{"formula": "Ge2Si3C2", "sg": "R3m", "case": "at 3 GPa", "xc": "PET-OMat-S (machine-learned potential)", "atomic volume [A^3/atom]": 14.8}
{"formula": "infinite-layer LaNiO₂", "case": "at 10 GPa", "xc": "PBEsol+U", "atomic volume [A^3/atom]": 12.0}
{"formula": "α-TiAu", "case": "-3% equibiaxial strain in (110)", "xc": "DFT (PBEsol)", "atomic volume [A^3/atom]": 15.7, "experimental value": "unstrained TiAu (Pm-3m): volume = 17.23 Å³/atom (diffraction)"}
{"formula": "C₁₀H₁₅N₃O₈", "sg": "P1", "xc": "SevenNet-0+D3(BJ) (machine-learned potential)", "atomic volume [A^3/atom]": 8.7, "experimental value": "volume = 8.78 Å³/atom (291 K, diffraction)"}